{"compound": "Mn₃Ru₄Zn", "space_group": "R-3m", "method": "DFT-r2SCAN", "remark": "doubtful", "near-Fermi-level density of states (DOS, window half-width ≈ 0.2 eV) [states/eV per atom]": 0.697, "degree of spin polarisation around E_F [%]": 18.82, "maximum atom-resolved spin moment [μB]": 3.487}
{"compound": "ordered Cd₀.₅Zn₀.₅S₀.₅Se₀.₅", "space_group": "P6₃mc", "method": "DFT-HSE06", "calculated density [g/cm^3]": 4.937, "average nearest-neighbor distance [Å]": 2.426, "length of lattice vector a [Å]": 4.093, "average distance from the Cd site to its 4 nearest neighbors [Å]": 2.562}
{"compound": "Cl₃Si", "space_group": "R-3", "system": "(0001) biaxial strain, ε = -1.6%", "method": "r2SCAN+rVV10", "hole effective mass (harmonic mean over directions) [m0]": 2.656}
{"compound": "Br₂I₂Sn", "space_group": "C2/c", "method": "PET-OMAD-S+D3(BJ) (machine-learned potential)", "remark": "without LO-TO splitting", "highest-frequency Γ mode without LO–TO splitting [cm-1]": 257}
{"compound": "Pb2AlNbO6", "space_group": "Fm-3m", "system": "on the lattice of Ba2AlNbO6", "method": "vdW-DF2", "arithmetic mean of the Voigt and Reuss shear moduli [GPa]": 65.95, "polycrystalline Young's modulus (Hill) [GPa]": 168.8, "elastic tensor component C11 [GPa]": 177.4, "elastic tensor component C12 [GPa]": 102.9, "elastic tensor component C44 [GPa]": 96.63}
{"compound": "Sb₂Sn₂Te₅", "space_group": "P-3m1", "method": "r2SCAN+rVV10", "hole effective mass (harmonic mean over directions) [m0]": 0.105}
{"compound": "Zr3Ru2Si4", "space_group": "C2/m", "method": "PET-OMat-S (machine-learned potential)", "remark": "without LO-TO splitting", "highest-frequency Γ mode without LO–TO splitting [cm-1]": 442}
{"compound": "LaMg₂O₆Ta", "space_group": "R-3", "system": "external pressure of 5 GPa", "method": "DFT-r2SCAN", "50th-percentile optical transition energy [eV]": 9.065}
{"compound": "ordered LuInSe₀.₅S₂.₅", "space_group": "Cm", "method": "optB88-vdW", "remark": "doubtful: it includes the strain energy of another functional's geometry", "formation energy from the elements [eV/atom]": -1.42}
{"compound": "C₂₄H₁₆S₂", "space_group": "P2₁/c", "system": "external pressure of 1 GPa", "method": "HSE06+D3", "distance from C to its farthest first-shell neighbor [Å]": 1.494, "change in cell volume [%]": -6.904}
{"compound": "CuNi₂Pb", "space_group": "Fm-3m", "method": "DFT (LDA)", "remark": "doubtful: it includes the strain energy of another functional's geometry", "formation energy from the elements [eV/atom]": 0.17}
{"compound": "AlFeTa₃V₇", "space_group": "P3m1", "system": "using the Ta₃Mn₇FeAl cell parameters", "method": "SOGGA", "near-Fermi-level density of states (DOS, window half-width ≈ 0.4 eV) [states/eV per atom]": 0.867}
{"compound": "AgBaNaS₄Ti", "space_group": "I-4", "method": "SCAN+rVV10", "formation energy from the elements [eV/atom]": -1.53}
{"compound": "Ag₂CuRbSe₂", "space_group": "C2/m", "method": "DFT-PBEsol", "incompressibility [GPa]": 15}
{"compound": "CoPt6In", "space_group": "P4/mmm", "system": "+1% biaxial strain in the (001) plane", "method": "OFR2", "remark": "not the ground state", "total magnetic moment per atom [Bohr magnetons per atom]": 0.38}
{"compound": "HfSTe", "space_group": "R-3m", "system": "at 8 GPa", "method": "DFT-HSE06", "computed energy gap [eV]": 0.00}
{"compound": "C₇H₄Cl₂O", "space_group": "P2₁", "system": "(001) biaxial strain, ε = +1.5%", "experiment": "unstrained C7H4Cl2O (P21): volume = 12.56 Å³/atom (120 K, diffraction)", "method": "r2SCAN+D3(BJ)", "V/N [Å³ per atom]": 12.4}
{"compound": "ordered CsSn₀.₅Ge₀.₅I₃", "space_group": "R3m", "system": "+1% axial strain in the [11-20] direction", "method": "DFT-PBEsol", "V/N [Å³ per atom]": 43.1}
{"compound": "ordered PbGe₀.₂Sn₀.₈", "space_group": "R3m", "method": "PET-MAD-S 1.6 (machine-learned potential)", "V/N [Å³ per atom]": 37.2}
{"compound": "Fe₃Ni₄W", "space_group": "I4/mmm", "system": "external pressure of 8 GPa", "method": "MS-PBEl", "computed energy gap [eV]": 0.00}
{"compound": "CaGa₂P₄Sr₂", "space_group": "P1", "system": "+1% axial strain in the [100] direction", "method": "DFT-PBEsol", "conduction-band effective mass [m0]": 0.39}
{"compound": "Au₂Bi₂O₂SSe", "space_group": "P4mm", "method": "evGW0@r2SCAN", "computed smallest direct gap [eV]": 0.904}
{"compound": "Cs3TeO3F3", "space_group": "R3", "method": "GAM", "computed energy gap [eV]": 2.59}
{"compound": "CrGeV₆", "space_group": "Pm-3", "system": "-2.4% axial strain in the [001] direction", "method": "MS1", "computed energy gap [eV]": 0.00}
{"compound": "ordered Rb₀.₅K₀.₅HI₂", "space_group": "I422", "method": "DFT-HSE06", "V/N [Å³ per atom]": 37.8}
{"compound": "CdHg4Te5", "space_group": "I-4", "method": "Stillinger-Weber (force field)", "V/N [Å³ per atom]": 33.8}
{"compound": "ordered Ta₁.₅Nb₀.₅O₅", "space_group": "P1", "system": "+1.5% axial strain in the [100] direction", "method": "DFT-r2SCAN", "V/N [Å³ per atom]": 12.1}
{"compound": "ordered Ge₀.₅Si₀.₅O₂", "space_group": "Fdd2", "system": "uniaxial [001] strain of +3%, laterally clamped", "method": "DFT-PBEsol", "hole effective mass (harmonic mean over directions) [m0]": 2.743, "strain energy [meV/atom]": 5.661, "uniaxial normal stress (compression negative) [GPa]": 4.132}
{"compound": "Mo₃NiZr₂", "space_group": "R-3m", "method": "r2SCAN+rVV10", "formation energy from the elements [eV/atom]": -0.13}
{"compound": "Al₂Co₂IrMn₂Pd", "space_group": "Imma", "method": "PBEsol+DMFT", "highest long-lived on-site d-electron moment in the paramagnetic (PM) phase [μB]": 3.607, "largest instantaneous d-shell magnetic moment [μB]": 3.757}
{"compound": "Au₄Ge", "space_group": "I4/m", "method": "HISS+SOC", "V/N [Å³ per atom]": 17.4}
{"compound": "As₂IrMnSr", "space_group": "F222", "method": "MACE-MPA-0 (machine-learned potential)", "incompressibility [GPa]": 71}